With PW91, we obtain for Au₂S [Pn3̄m, #224] (+2% (001) biaxial strain) a strain energy of 1.451 meV per atom and a mean in-plane normal stress in the tension-positive convention of 0.503 GPa.

With PET-OMat-S (machine-learned potential), we obtain for wurtzite BP [P63mc] (+1% uniaxial strain along [0001]) an average volume per atom of 11.9 A^3/atom. In experiments on unstrained BP (F-43m), the volume is 11.77 Å³/atom (diffraction).

Calculations on fluorite-type LaH2 [Fm-3m] (+1% biaxial strain in the (001) plane, other dimensions held) with r2SCAN meta-GGA yield a lowest zone-center optical phonon frequency (negative if imaginary) of 786.5 cm^-1, a phonon-limited in-plane resistivity ρab at 300 K of 23.05 μΩ·cm, a c-axis electron-phonon resistivity at 300 K of 22.40 μΩ·cm, a λep of 0.265 and a mean free path le of conduction electrons at 300 K of 7.812 nm. As measured, unstrained LaH2 (Fm-3m) has a resistivity of 30 μΩ cm (295 K).

Calculations on tetragonal rutile SnO₂ with revPBE+D3(BJ) yield a harmonic mean of the directional hole effective masses of 1.503 m0.

Calculations on InPS₄ [I4̄, #82] with optB88-vdW yield a computed band gap of 2.09 eV. As measured, InPS4 (I-4) has a band gap of 3.44 eV.

Calculations on aurostibite (AuSb₂) with DFT (PBE) yield a near-Fermi-level density of states (DOS, window half-width ≈ 0.4 eV) of 0.431 states/eV per atom.

Calculations on antifluorite Be2B [Fm-3m] with DFT (PBEsol) yield an average volume per atom of 7.9 A^3/atom. When it is measured, the volume is 8.49 Å³/atom (diffraction).

Calculations on antifluorite Rb2S [Fm-3m] (+1.6% biaxial strain in the (001) plane) with DFT (PBE) yield an electron effective mass of 0.34 m0.